Simulation summary

Li5CuO4 (C2/m) / sX-LDA / calculated band gap Eg 2.85 eV
CsNaMoCl6 (No. 149), (0001) biaxial strain, ε∥ = +2.4%, ε⊥ = 0 / PBEsol+DMFT / calculated band gap Eg 0.00 eV
NbMoS3Se (No. 156), -0.75% axial strain in the [11-20] direction / HSE06+D3(BJ) / calculated band gap Eg 0.00 eV
Ag2GaBSe4 (No. 82) / mBEEF / calculated band gap Eg 1.32 eV
Lu4O (No. 221) / HSE06 hybrid DFT / calculated band gap Eg 0.00 eV
Rb5CuO2Te (No. 123) / r2SCAN meta-GGA / calculated band gap Eg 1.10 eV
TiRh2 (No. 65), (001) biaxial strain, ε∥ = +1%, ε⊥ = 0 / r2SCAN meta-GGA / calculated band gap Eg 0.00 eV
ZrSnPtS6 (No. 156), +0.75% [1-100]/[0001] shear strain / HSE06+D3(BJ) / calculated band gap Eg 1.02 eV
Cd5S4Te (I-4) / HSE06 hybrid DFT / calculated band gap Eg 1.87 eV; vs lab value: CdS0.8Te0.2 (alloy, wurtzite, P63mc): optical gap 2.0 eV (film, direct allowed transition, optical transmission)
Sr2HgO2Cl2 (C2/m) / DSH / calculated band gap Eg 6.63 eV
InAlSb2 (No. 115) / HSE06 hybrid DFT / calculated band gap Eg 1.15 eV
La2GdAl3Te6 (No. 1) / TPSSh (remark: doubtful) / calculated band gap Eg 0.71 eV
RbIn4I5 (No. 87), (001) in-plane biaxial strain of +2.25% / HSE06 hybrid DFT / calculated band gap Eg 2.54 eV
La3FeNiAu2 (No. 8) / rev-vdW-DF2 (remark: not the ground state) / calculated band gap Eg 0.00 eV
α-PbO2 (Pbcn), +3.6% shear strain between [001] and [100] / GAM / calculated band gap Eg 0.00 eV; vs lab value: unstrained PbO2 (β, P42/mnm): optical gap 1.7 eV
magnesium germanium nitride (MgGeN2) (No. 160), (10-10) biaxial strain, ε∥ = +3%, ε⊥ = 0 / DFT (PBEsol) (remark: doubtful: the gap is so narrow that the bands may be crossed or inverted) / calculated band gap Eg 0.03 eV; vs lab value: MgGeN2 (Pna21): band gap 4.28 eV (film, optical transmittance)
PbZnSe2 (No. 8) / HSE06 hybrid DFT / calculated band gap Eg 1.10 eV
Mo2CoB2 (No. 71), (001) in-plane biaxial strain of -0.5% / r2SCAN meta-GGA / calculated band gap Eg 0.00 eV
InGaAl4P2As4 (No. 8), (100) in-plane biaxial strain of +2% / r2SCAN+D3(BJ)-ATM / calculated band gap Eg 1.67 eV
silver(I) nitrate (AgNO3) (No. 167) / vdW-DF3-opt1 / calculated band gap Eg 0.00 eV
CdZn4S2Te3 (No. 160), (10-10) in-plane biaxial strain of -0.8% / WC / calculated band gap Eg 0.49 eV
KNa4Cl5 (No. 166) / HSE06 hybrid DFT / calculated band gap Eg 6.35 eV
Mg2CdZnS4 (No. 38) / DD-RSH-CAM / calculated band gap Eg 4.11 eV
Ti4Co7Ni (P2/m), at 10 GPa / PBEsol+DMFT / calculated band gap Eg 0.00 eV
CaY2P (R-3m) / r2SCAN meta-GGA / calculated band gap Eg 0.00 eV
In2AlBN4 (No. 82) / PBEsol+D3(BJ) / calculated band gap Eg 1.63 eV
In2Al3Sb5 (R-3m) / HSE06 hybrid DFT / calculated band gap Eg 0.00 eV
LiAuC2 (P-6m2) / HSE06 hybrid DFT / calculated band gap Eg 2.30 eV
InAl3Sb4 (I-42m) / DD-r2SCANH / calculated band gap Eg 1.67 eV
YAuSn (P63mc) / HSE06 hybrid DFT / calculated band gap Eg 0.00 eV
Sr4SeS2Te (Pmmm), on the lattice of Ba4SeS2Te / HSE06 hybrid DFT (remark: doubtful: two programs disagree under PBEsol) / calculated band gap Eg 3.16 eV
Mg2Zn2STe3 (No. 25) / HSE06 hybrid DFT / calculated band gap Eg 2.07 eV